Simulation summary

- AgInTe₂ (silver indium telluride) [Amm2]: SevenNet-l3i5 (machine-learned potential) modulus of rigidity (Hill average) 8.99 GPa, isotropic Young's modulus in the Voigt–Reuss–Hill (VRH) scheme 24.75 GPa, isotropic Poisson ratio (VRH) 0.377, isotropic aggregate V_P 2.845 km s⁻¹, aggregate shear-wave velocity V_S 1.264 km s⁻¹, elastic Debye temperature θ_D 129.5 K; vs observed: AgInTe2 (I-42d): transverse speed of sound = 1.5 km/s (at room temperature, by ultrasonic pulse-echo, on a polycrystal), Debye temperature = 155.9 K (extrapolated to 0 K); AgInTe2 (diamond-like, I-42d): longitudinal speed of sound = 3.159 km/s (ceramic, ultrasonic resonance interference)